formula & symmetry & system & theory & remark & result & measured \\
\hline
antifluorite Mg2Ge & Fm-3m & - & HSEsol & - & computed band gap E$_g$ 0.50 eV & band gap = 0.54 eV (polycrystal) \\
Sc$_3$In$_2$GaN$_6$ & R3 & - & PW91 & doubtful: it includes the strain energy of another functional's geometry & ΔH$_f$ -0.91 eV atom⁻¹ & - \\
CdTe & - & - & LAK & - & computed minimum direct energy gap 1.275 eV & band gap = 1.5 eV (sphalerite, at Γ) \\
BiTeCl & P63mc & sheet, 3 layers & r²SCAN+D3(BJ) & - & CBM effective mass 0.19 m_0 & - \\
In4AsP3 & P-43m & - & PBE & - & empirically estimated Vickers hardness 4.467 GPa; longitudinal acoustic velocity (polycrystalline average) 4.484 km s⁻¹; polycrystalline shear wave velocity 2.486 km s⁻¹; Debye temperature (elastic) 274.2 K & - \\
InGaAlAs3 & P3m1 & (11-20) surface, 8.3 Å film & r2SCAN & - & E$_{vac}$ − E$_{CBM}$ 3.90 eV & - \\
bct In & - & - & MS2 & - & N(E) within ~0.2 eV of E$_F$ 0.458 states/eV per atom; ⟨v$_F$⟩ 14.94 10⁵ m/s & - \\
Al$_2$CO(11$\bar{2}$0) surface & P$\bar{6}$m2 & 8.6 Å film & r2SCAN & - & computed minimum direct energy gap 2.949 eV & - \\
ScNbN$_2$Br$_2$ & Pmm2 & atomically thin sheet, 2 layers & HSE06 & - & computed minimum direct energy gap 0.724 eV & - \\
MgZn$_2$O$_3$ & P3m1 & - & PBE & - & a 3.292 Å; lattice constant c 15.71 Å & - \\
LiPtAl$_2$ & Fm$\bar{3}$m & neutral Al$_{Pt}$ center, 32-atom cell, from the pure elements & PET-MAD-S 1.6 (machine-learned potential) & - & energy of formation 3.34 eV & - \\
NaLi$_6$Sc(10$\bar{1}$0) surface & R$\bar{3}$m & 5.8 Å film & PBEsol & - & N(E) within ~0.2 eV of E$_F$ 0.907 states/eV per atom & - \\
SnGeSeTe & Pmc2$_1$ & atomically thin sheet, 2 layers & PBE0@PBE & doubtful & VBM depth below vacuum 4.85 eV & - \\
InN(110) surface & F$\bar{4}$3m & 10.6 Å film & BLYP & - & E$_{vac}$ − E$_{CBM}$ 4.54 eV & InN (P63mc): electron affinity = 5.8 eV (approximate) \\
Pt$_2$Si$_3$(0001) surface & P6$_3$/mmc & 12.1 Å film & optB88-vdW & doubtful: it includes the strain energy of another functional's geometry & surface energy γ 1.21 J/m² & - \\
AlN & F-43m & (110) surface, 6.2 Å film & r2SCAN & - & VBM depth below vacuum 5.91 eV & AlN (P63mc): ionisation energy = 9.5 eV (air-exposed epitaxial film, unchanged after sputter and anneal, synchrotron ARUPS) \\